Simulation summary

At the GFN1-xTB (tight binding) level, SnGeSi4 in Imm2 (at 2 GPa) shows a cell volume per atom of 23.3 A^3/atom. According to r2SCAN-L, ScNbMoGa in P4mm (+0.5% biaxial strain in the (110) plane) has a cell volume per atom of 17.7 A^3/atom. At the HSE06 level, TaCuO<sub>3</sub> in R-3 shows a cell volume per atom of 12.1 A^3/atom. In experiments on unstrained GeO2 (P42/mnm), the volume is 9.26 Å³/atom (diffraction). At the SevenNet-0 (machine-learned potential) level, germanium(IV) oxide (GeO<sub>2</sub>) in Pna2<sub>1</sub> (-0.5% strain applied along the [100] axis) shows a cell volume per atom of 16.3 A^3/atom.